Benchmark for SrAg5 (P6/mmm)

Lattice constant a. Calculations give 5.689 Å with r2SCAN, 5.62 Å with PBEsol and 5.753 Å with PBE. Measurements give 5.67 Å (hexagonal, x-ray diffraction), 5.675 Å (CaCu5 type) and 5.644 Å (diffraction).

Lattice constant c. Calculations give 4.673 Å with PBE, 4.573 Å with PBEsol and 4.597 Å with r2SCAN. In the lab it is 4.631 Å (diffraction), 4.62 Å (D2d) and 4.619 Å (diffraction).

Volume. Calculations give 22.4 Å³/atom with HISS, 20.85 Å³/atom with PBEsol, 22.44 Å³/atom with CHGNet 0.3.0 (machine-learned potential), 21.14 Å³/atom with WC, 22.33 Å³/atom with HSE06, 21.63 Å³/atom with r2SCAN, 23.39 Å³/atom with RPBE, 21.12 Å³/atom with AM05, 21.6 Å³/atom with r²SCAN+SOC, 22.36 Å³/atom with PET-OMat-S (machine-learned potential), 20.82 Å³/atom with PET-OMAD-S (machine-learned potential), 20.01 Å³/atom with LDA, 21.59 Å³/atom with PET-MAD-S 1.6 (machine-learned potential) and 22.32 Å³/atom with PBE. Measurements give 21.29 Å³/atom (diffraction).